Calculations on wurtzite indium(III) nitride (space group No. 186) (uniaxially strained by +1.6% along [0001]) with GFN1-xTB (tight binding) yield an atomic volume of 17.5 Å³/atom. When unstrained InN (P63mc) is measured, the volume is 15.39 Å³/atom (diffraction). Calculations on L12 Ni3Pd with PBEsol yield an atomic volume of 11.5 Å³/atom. With PBE, we obtain for Ni4GeSi3 (space group Pm) an atomic volume of 12.6 Å³/atom. Calculations on trigonal Ga2 Ge1 Sb2 Te7 (space group No. 164) with rev-vdW-DF2 yield an atomic volume of 29.0 Å³/atom.